Simulation summary

crystal  space group  case  method  result  lab value
C10H4N2S2  #14  -  r2SCAN+D4  computed direct band gap 2.025 eV  -
In2Al3As4Sb  #44  cell parameters taken from Ga2Al3As4Sb  HSE06  computed direct band gap 1.544 eV  -
Rb2GeClBr5  I4mm  -  CAM-B3LYP  computed direct band gap 4.830 eV  -
ordered Zr0.75Ti0.25O2  #215  (001) plane strained biaxially by -2.4%  HSE06  computed direct band gap 5.271 eV; strain energy per atom 19.24 meV/atom; average in-plane normal stress (+ tensile, − compressive) -11.91 GPa  -
CsCaSbCl6  #149  -  MS2  computed direct band gap 3.780 eV  -
C4H12F4O2Se2Sn2  #2  -1.2% strain applied along the [100] axis  ωB97X  computed direct band gap 9.642 eV  -
Sn2PtS3Se3  P3m1  -  SCAN+rVV10  computed direct band gap 1.413 eV  -
Y3AlTe6  #148  at 4 gigapascals  LC-ωPBE  computed direct band gap 5.978 eV  -
LaAlO3  Imma  on the lattice of LaVO3  HSE12  computed direct band gap 5.761 eV  unstrained LaAlO3 (R-3c): band gap = 5.6 eV (single crystal, optical measurement)
PbB2ZrO6  R-3  -  HSE06  computed direct band gap 5.589 eV; mh* (harmonic average over directions) 1.669 m₀  -
CsSrP  P4/nmm  -  mBEEF  computed direct band gap 2.091 eV  -
Sc2S2Se  #71  +3% shear deformation between [001] and [100]  r2SCAN  computed direct band gap 1.923 eV  -